Computed values

## Ag in R-3m, (11-20) surface, 7.2 Å film
r2SCAN+rVV10 results
remark: doubtful: it includes the strain energy of another functional's geometry
E_surf: 1.28 J/m²
observed: Ag (Fm-3m): mean surface energy 1.14 J/m²

## hexagonal Na3Bi in P63/mmc, (0001) surface, 19.3 Å film
hybrid DFT (HSE06) results
calculated bandgap: 0.41 eV
observed: Na3Bi (P63/mmc): band gap 0.36 eV (film, 1 layer, 5 K, scanning tunnelling spectroscopy)

## YMn6SnGe5 in P-6m2
DFT (PBEsol) results
remark: doubtful: it includes the strain energy of another functional's geometry
ΔH_mix relative to YMn6Sn6 (P6/mmm) and YMn6Ge6 (P6/mmm): 15.60 meV atom⁻¹

## (010) Ni2Cu3Al5 surface in Cm, thickness t = 6.0 Å
PET-OMat-S (machine-learned potential) results
E_surf: 1.51 J/m²

## InAl3AsSb3 in R3m
LAK results
calculated largest gap near E_F: 0.378 eV
calculated electronic gap between occupied and empty levels: 0.378 eV

## alpha-cesium chloride
DFT (PBE) results
calculated largest gap near E_F: 5.362 eV
calculated electronic gap between occupied and empty levels: 5.362 eV
observed: band gap 8.2 eV

## beta-germanium(IV) nitride in P6_3/m, aluminum substitutional on germanium (Al_Ge), substituted fraction x = 1/12
DFT (PBEsol) results
a-axis lattice constant: 8.077 Å
lattice parameter c: 3.074 Å
avg. dopant–NN distance (4 neighbors): 1.851 Å
relative change in volume per atom: 0.358 %

## W (tungsten), (110) face, thickness t = 4.5 Å
RPBE results
remark: doubtful: it includes the strain energy of another functional's geometry
E_surf: 2.94 J/m²
observed: W (Im-3m): mean surface energy 3 J/m²

## cubic barium fluoride
DFT (PBEsol) results
static dielectric constant ε_0: 8.3
observed: static permittivity 7.3 (at 2 MHz)

## (100) alpha-LiSiNO surface, thickness t = 7.9 Å
HSE06@PBE results
conduction band minimum below the vacuum level: 2.04 eV

## wurtzite InAs in P63mc
DFT (PBE) results
cell volume per atom: 29.4 Å³/atom
observed: InAs (F-43m): volume 27.79 Å³/atom (diffraction)

## (110) ordered Sc0.5In0.5N surface in P4/mmm, thickness t = 6.9 Å
DFT (PBE) results
mean NN distance: 2.247 Å
z_max − z_min of the slab's atomic positions: 4.680 Å
shortest interatomic distance: 2.184 Å

## In5PAs4 in I-4m2
PET-MAD-S 1.6 (machine-learned potential) results
cell volume per atom: 27.9 Å³/atom

## stishovite (silicon dioxide) in P4_2/mnm
DFT (LDA) results
calculated largest gap near E_F: 5.397 eV
calculated electronic gap between occupied and empty levels: 5.397 eV
observed: optical gap 8.75 eV (single crystal, 290 K, optical absorption threshold)

## CoNiSi4 in P4/mmm
optB86b-vdW results
electronic DOS in a window of about ±0.4 eV centered on the Fermi energy: 0.195 states/eV per atom

## In3GaAl2Sb6 in P-4m2, neutral antimony vacancy (V_Sb) (site 3 of 3), 24-atom supercell, elemental reference states
DFT (PBEsol) results
defect formation energy: 2.33 eV